Simulation summary

Task: estimate the r²SCAN result for the (10-14) surface of GeSi3 (R-3m).
Answer: surface energy 1.3 J/m2

Task: estimate the r2SCAN+rVV10 result for the bismuth copper oxide BiCuO$_{2}$ (P2$_{1}$/m, no. 11).
Answer: D$_{calc}$ 8.03 g/cc, decomposition energy (negative if stable) 62 meV atom⁻¹ and energy of cohesion 4.07 eV/atom

Task: estimate the r2SCAN, Reuss's bound at 300 K result for L12 Fe$_{3}$Ga.
Answer: B$_{R}$ (300 K, r2SCAN) 155.9 GPa

In experiments on BaPbO3 (C2/m), the volume is 15.47 Å³/atom (diffraction).
Q: What does r²SCAN give for cubic BaPbO3 (Pm-3m)?
A: The volume is 16 Å³/atom.